First-principles data

Q: What does r²SCAN give for Ca₅CePd₆ (Amm2, orthorhombic)?
A: The volume is 23.4 Å³/atom.

Q: What does r²SCAN give for YZr$_{2}$In (Cmcm)?
A: The volume is 26.0 Å³/atom.

Q: What does r²SCAN give for Ca$_{12}$HfTi$_{11}$(BO$_{3}$)$_{24}$ (P-1)?
A: The volume is 10.5 Å³/atom.

Q: What does r²SCAN give for Ta$_{12}$Al$_{8}$C$_{3}$S (R32) (nonmagnetic calculation)?
A: The volume is 15.2 Å³/atom.

Task: estimate the r²SCAN result for TmCo₆Si₄ (P-6m2, hexagonal).
Answer: volume 11.9 Å³/atom

Q: What does HSE06 give for LiGe$_{2}$N$_{3}$ (Cmc2$_{1}$)?
A: The volume is 11.0 Å³/atom.

Q: What does HSE06 give for chalcopyrite copper indium sulfide (I-42d)?
A: The volume is 21.5 Å³/atom.
When it is measured, the volume is 21.20 Å³/atom (diffraction).

Task: estimate the r²SCAN result for ScNiAl (P-62m).
Answer: volume 15.7 Å³/atom

Task: estimate the r2SCAN+rVV10 result for NbPtTe5 (Cmcm).
Answer: volume 28.1 Å³/atom

Task: estimate the r2SCAN+rVV10 result for Sr2BiRuO6 (C2/m).
Answer: volume 14.2 Å³/atom

Task: estimate the r2SCAN+rVV10 result for PtGaSn (P4/nmm).
Answer: volume 19.8 Å³/atom

Q: What does r2SCAN+D4 give for HfTe$_{3}$ (hafnium tritelluride) (P2$_{1}$/m)?
A: The volume is 29.5 Å³/atom.

Task: estimate the r2SCAN+rVV10 result for La$_{2}$ICl$_{5}$ (Pm).
Answer: volume 28.1 Å³/atom

Q: What does r²SCAN give for epsilon-indium(III) sulfide?
A: The volume is 22.3 Å³/atom.
Measurements on it find a volume of 21.83 Å³/atom (diffraction).

Task: estimate the r²SCAN result for perovskite yttrium orthoferrite.
Answer: volume 11.2 Å³/atom
Experiment gives it a volume of 11.19 Å³/atom (diffraction).

Task: estimate the r²SCAN result for LaNb$_{2}$O$_{6}$ (C2/m).
Answer: volume 14.2 Å³/atom